DFT results

optB88-vdW gives ordered Ba$_{0.75}$Ca$_{0.25}$Te (No. 65) (+2% (001) biaxial strain, out-of-plane dimension fixed) an energy relative to the unstrained structure of 7.945 meV per atom and a mean in-plane stress σ$_{∥}$ (positive = tensile) of 1.451 GPa.
LDA predicts that Pt7Ni2 (P-31m) (at 2.5 GPa) has a DOS near E$_{F}$ (about ±0.2 eV) of 1.693 states/eV per atom, a DOS spin polarization near E$_{F}$ of -38.49 % and a max. atomic spin moment m$_{s}$ of 0.825 Bohr magnetons.
MS2 predicts that rock-salt ScP (Fm-3m) has a DOS near E$_{F}$ (about ±0.2 eV) of 0.102 states/eV per atom.
DD-RSH-CAM predicts that Mg6 S1 Se5 (No. 12) has a calculated energy gap of 3.15 eV.
PBEsol predicts that ordered Ga$_{0.6}$Al$_{0.4}$Bi (No. 119) has a DOS near E$_{F}$ (about ±0.2 eV) of 0.074 states/eV per atom.
PBEsol gives C1 Hf1 N1 Zr1 (No. 31) (remark: without LO-TO splitting) a highest phonon wavenumber at q = 0 (without LO–TO splitting) of 606 cm-1.
r2SCAN gives Pt4 Sb4 Zr3 (No. 121) (remark: doubtful) a directionally averaged hole effective mass (harmonic mean) of 0.494 m0.
PBEsol+SOC predicts that Ag1 Al2 Co4 Cu1 (No. 65) has a magnetization M of 0.54 μ_B/atom.
r2SCAN+rVV10 gives Mg1 O2 Sr1 (No. 152) a V/N of 15.2 Å^3/atom.
HSE06 gives V6WMo (P4/mmm) (remark: doubtful: it includes the strain energy of another functional's geometry) an E$_{form}$ of -0.05 eV per atom.
HSE06 predicts that Bi2 Ce1 Li3 (No. 164) (biaxially strained by -1.5% in the (10$\bar{1}$0) plane) has a V/N of 23.3 Å^3/atom. Experimentally, unstrained Bi2 Ce1 Li3 (P-3m1) has a volume of 23.63 Å³/atom (200 K, diffraction).
r2SCAN gives BaPb3O4 (I4mm) (+0.75% uniaxial strain along [100]) a lowest Γ-point phonon frequency excluding acoustic modes (imaginary reported as negative) of 59.95 cm-1, an ε$_{∞}$ (isotropic average) of 5.387 and an orientationally averaged refractive index in the long-wavelength limit of 2.321.
r2SCAN predicts that ordered In$_{0.5}$GaAl$_{0.5}$O$_{3}$ (No. 148) (biaxially strained by -0.75% in the (0001) plane) has a V/N of 10.4 Å^3/atom.
MGGAC gives MgCdZn2TeSe3 (Cm) a directionally averaged hole effective mass (harmonic mean) of 0.440 m0.
HSE06 gives AlBPSb (P3m1) (+1% biaxial strain in the (0001) plane) a calculated minimum direct band gap of 1.676 eV.
r2SCAN gives ordered TaW$_{0.5}$Mo$_{0.5}$P$_{2}$ (No. 25) a DOS near E$_{F}$ (about ±0.2 eV) of 0.368 states/eV per atom.
PET-OMat-S (machine-learned potential) gives C1 Mo1 N5 Nb5 (No. 156) a bulk elastic modulus of 309 GPa.
r2SCAN gives Al1 Ga1 N1 Sb1 (No. 31) (remark: doubtful: it relaxed to a cell whose proportions differ from the given one's by over 8%) an E$_{form}$ of -0.20 eV per atom.
r2SCAN predicts that hexagonal CrSi$_{2}$ (ε = -3.6% along [0001], all other strain components zero) has an energy relative to the unstrained structure of 23.96 meV per atom and a uniaxial stress σ (positive in tension) of -19.39 GPa.
HSE06 gives ordered ZnGeP$_{1.5}$Sb$_{0.5}$ (No. 5) (-2.4% uniaxial deformation along [010]) a lowest Γ-point phonon frequency excluding acoustic modes (imaginary reported as negative) of 81.26 cm-1.
vdW-DF3-opt1 predicts that Pt2 Sn1 Sr1 Ti1 (No. 119) has a DOS near E$_{F}$ (about ±0.2 eV) of 0.725 states/eV per atom.
PBE0 predicts that O5 Ta2 (No. 59) (external pressure of 20 GPa) has a calculated energy gap of 4.51 eV. When O5 Ta2 (phase not stated) at ambient pressure is measured, the band gap is 3.85 eV (crystalline).
r2SCAN predicts that Al1 Co1 Ir1 Ti1 (No. 47) (at the lattice parameters of TiCoNiAl) has a magnetization M of 0.24 μ_B/atom.
rVV10 predicts that Hg1 S2 Sn1 (No. 186) has a bulk elastic modulus of 32 GPa.